First-principles data

Task: estimate the optB86b-vdW result for YRu2GeSi (I4mm) (remark: doubtful: the average over energy may be far from the value at the Fermi level itself, and can even change the other way).
Answer: DOS within ~0.2 eV of E_F 0.540 states/eV per atom

Q: What does DFT-PBEsol give for CuNiSi4 (R-3m)?
A: The bulk elastic modulus is 138 GPa.

Task: estimate the DFT-HSE06 result for Ru7Rh (P-6m2) (remark: doubtful: it includes the strain energy of another functional's geometry).
Answer: heat of formation 0.00 eV per atom

Q: What does r²SCAN+SOC give for HfTeH2 (R3m)?
A: The directional harmonic mean hole mass ⟨1/m_h*⟩⁻¹ is 0.248 m₀.

Task: estimate the AM05 result for LuScNb2O8 (Cm).
Answer: calculated bandgap 3.29 eV

Task: estimate the MS0 result for KIn3F4 (Pm).
Answer: directional harmonic mean hole mass ⟨1/m_h*⟩⁻¹ 0.741 m₀

Q: What does DD-r²SCANH give for ScAl2N3 (I-4m2) (at 5 GPa)?
A: The calculated bandgap is 4.15 eV.

Q: What does DFT-PBEsol give for CsSnSe3 (P-1) (remark: without LO-TO splitting)?
A: The maximum zone-center phonon frequency (no LO-TO splitting) is 241 cm-1.

Task: estimate the DFT-HSE06 result for Ca2Sb (P4/nmm) (on the lattice of Y2Sb).
Answer: DOS within ~0.2 eV of E_F 0.821 states/eV per atom

Q: What does r²SCAN+rVV10 give for Ni2As (P4/nmm)?
A: The volume per atom is 12.2 Å³/atom.

Task: estimate the DFT-r2SCAN result for PdCuBiO (P4/nmm).
Answer: volume per atom 18.7 Å³/atom

Q: What does DFT-r2SCAN give for YCo4Ga (F-43m) (-3% uniaxial strain along [001], other dimensions held)?
A: The DOS within ~0.2 eV of E_F is 0.951 states/eV per atom, the electron spin polarization in an energy window around E_F is -50.13 %, the highest spin magnetic moment among all atomic sites is 1.753 μB, the elastic strain energy is 2.883 meV atom⁻¹ and the uniaxial stress (tension positive) is -3.268 GPa.
Experimentally, unstrained YCo4Ga (alloy, P6/mmm) has an ordered moment of 0.9 μB (for Co, 293 K, neutron powder diffraction).

Q: What does DFT-r2SCAN give for MnOsAl (P4/nmm) (+2% uniaxial strain along [100])?
A: The volume per atom is 12.6 Å³/atom.

Task: estimate the DFT-HSE06 result for NiSi2 (Cmce).
Answer: heat of formation -0.31 eV per atom
Experiment gives NiSi2 (Fm-3m) a formation enthalpy of -92.9 kJ/mol, or -0.321 eV/atom (298 K).

Q: What does DFT (LDA) give for PoGa2Se4 (I4/m)?
A: The lowest q = 0 optical phonon frequency ν_opt (minus sign if imaginary) is 77.35 cm-1.

Q: What does DFT-HSE06 give for TiMoGe2 (Imm2)?
A: The heat of formation is -0.16 eV per atom.